Cd2B2O5 [P-1]; HSE06; calculated energy gap 4.36 eV
Sc3Cu2ZnN [Fd-3m]; r2SCAN; theoretical density 5.49 g/cm3; E_compound − E_competing phases 19 meV/atom; cohesive energy per atom 4.56 eV per atom; density of states at the Fermi energy 0.72 per eV per atom
Ba2Mo2O4(OH)F7 [P-1]; HSE06; calculated energy gap 5.00 eV
elpasolite Cs2AgBiBr6; r2SCAN+rVV10; incompressibility 28 GPa [lab value: bulk modulus = 27.3 GPa]
TlBaCaY(C2O4)4·8H2O [I-4]; r2SCAN+rVV10; depth of the hole polaron level 2.65 eV; STH binding energy 1.13 eV
Nb3Ir2SnO [Fd-3m], (311) surface; r2SCAN; surface energy σ 1.88 J m⁻²
Mg2Cu3Ga [R-3m]; r2SCAN; formation energy per atom -0.23 eV per atom
Cu2InS3 [Cc]; r2SCAN; incompressibility 77 GPa
HfTi2Au6 [Immm], (310) surface; r2SCAN; work function φ 4.67 eV
Ni7PdSi8 [P-1], (100) surface, no spin; r2SCAN; surface energy σ 1.77 J m⁻²
KNa2Ba2H5Br2 [I4/mmm]; HSE06; calculated energy gap 4.32 eV
PbMo2O8 [I-4]; r2SCAN+U; theoretical density 6.17 g/cm3; E_compound − E_competing phases 164 meV/atom
TiSi2O6 [C2]; r2SCAN; theoretical density 2.58 g/cm3; E_compound − E_competing phases 53 meV/atom; cohesive energy per atom 6.52 eV per atom
Ac2MgSiN4 [P3_121]; r2SCAN+rVV10; volume per atom 15.7 Å3/atom
Sr2NiNbO6(100) slab [I4/m]; r2SCAN; work function φ 5.63 eV
NaLiBe3O4 [I4/m]; HSE06; calculated E_g (direct) 7.68 eV
double perovskite Ca3WO6(001) slab; r2SCAN; surface energy σ 1.14 J m⁻²
NaGdI4 [P2/m]; PBEsol ΔSCF, scaled to measurement; estimated energy of the first Ce³⁺ 4f–5d absorption band 3.13 eV
KPd4Se2Cl4 [P-42m]; r2SCAN; shear elastic modulus 9 GPa; elastic modulus 24 GPa
Hf21TlGe2C14Sb12 [R-3]; r2SCAN; theoretical density 9.26 g/cm3; E_compound − E_competing phases 33 meV/atom; cohesive energy per atom 6.39 eV per atom; density of states at the Fermi energy 0.14 per eV per atom
ordered HfGe0.5Si0.5O4 [P-1]; r2SCAN; volume per atom 10.0 Å3/atom
GaOCl(010) slab [Pca2_1], against: GaAs; HSE06, as a correction to r2SCAN+rVV10; ionization energy I from DFT-HSE06 8.98 eV; E_vac − E_C (HSE06) 4.80 eV
Mg8TiHg7 [I4/mmm], (111) surface; r2SCAN; non-dissociative H2 adsorption energy with the r2SCAN functional -0.36 eV
La16Ni7VO24F16 [P1]; r2SCAN+U (remark: the magnetic order is undecided); total magnetic moment per atom 0.02 Bohr magnetons per atom